Simulation summary

ordered Sn<sub>0.5</sub>Si<sub>0.5</sub>O<sub>2</sub> (space group C2), -3% biaxial strain in the (001) plane, other dimensions held by DFT (PBE) (remark: doubtful) -> hole mass (harmonic mean over directions) 6.293 m_e
AgLiNb<sub>2</sub>O<sub>6</sub> (space group R3) by DFT (PBEsol) -> volume 11.4 Å³ per atom
FePO<sub>4</sub> (space group Cmcm) by DFT (PBEsol) (remark: doubtful: the average over energy may be far from the value at the Fermi level itself, and can even change the other way) -> density of states within about 0.4 eV of the Fermi level 0.253 states/eV per atom, spin polarisation near the Fermi level -16.33 %
AgLiTa<sub>2</sub>O<sub>6</sub> (space group R3) by DFT (PBE) (remark: doubtful) -> hole mass (harmonic mean over directions) 1.862 m_e
NiSnS<sub>2</sub> (space group P-3m1) by DFT (PBEsol) -> formation energy -0.30 eV per atom
CoNiSi (space group F-43m), on the lattice of PtNiSi by r2SCAN meta-GGA -> net magnetic moment 0.72 μB per atom
ordered In<sub>0.5</sub>Al<sub>0.5</sub>Sb<sub>0.5</sub>As<sub>0.5</sub> (space group Pmm2) by PET-MAD-S 1.6 (machine-learned potential) -> elastic Debye temperature 250.6 K
ordered MoSe<sub>0.75</sub>Te<sub>1.25</sub> (space group Pm), -3% biaxial strain in the (001) plane, other dimensions held by rev-vdW-DF2 (remark: doubtful) -> hole mass (harmonic mean over directions) 0.700 m_e, energy relative to the unstrained cell 25.51 meV/atom
NbZn<sub>3</sub> (space group Pm-3m), on the lattice of MnZn3 by MACE-MPA-0 (machine-learned potential) -> lowest optical phonon at the zone centre (negative if imaginary) 172.3 cm⁻¹
ScBi<sub>2</sub>AlO<sub>6</sub> (space group R3), +3% biaxial strain in the (0001) plane by SevenNet-l3i5 (machine-learned potential) -> energy relative to the unstrained cell 20.13 meV/atom, mean in-plane stress, positive in tension 7.999 GPa
PdSe<sub>2</sub> (space group Pa-3), -1.5% biaxial strain in the (010) plane by rev-vdW-DF2 -> volume 20.0 Å³ per atom [measured: unstrained PdSe2 (Pbca): volume = 21.20 Å³/atom (diffraction)]
Ca3P4 (space group Fdd2) by PBE+D3(BJ) -> calculated smallest direct gap 1.097 eV